Simulation summary

NaGaSTe (#9)
functional: r²SCAN
remark: without LO-TO splitting
highest phonon wavenumber at q = 0 (without LO–TO splitting): 358 cm^-1

silicon-III, +2.4% uniaxial strain along [111]
functional: GGA-PBEsol
remark: metallic, and in good metals electrons carry most of the heat; the lattice part leaves out scattering by electrons, so may be too high
lowest zone-centre optic mode frequency (negative when imaginary): 150.4 cm^-1
directionally averaged lattice thermal conductivity κL at 300 K: 14.43 W m⁻¹ K⁻¹
κph(300 K) perpendicular to the c axis: 14.03 W m⁻¹ K⁻¹
c-axis phonon thermal conductivity κph at T = 300 K: 15.23 W m⁻¹ K⁻¹
orientation-averaged phonon thermal conductivity at 300 K for isotopically pure material: 14.68 W m⁻¹ K⁻¹
expt.: unstrained Si (Ia-3): thermal conductivity 20 W/(m K) (polycrystal, 300 K, measured total)

TaIrRhAl (#119)
functional: vdW-DF3-opt2
theoretical bandgap energy: 0.0 eV

CdHg4SSeTe3 (#8)
functional: optPBE-vdW
heat of formation: -0.2 eV per atom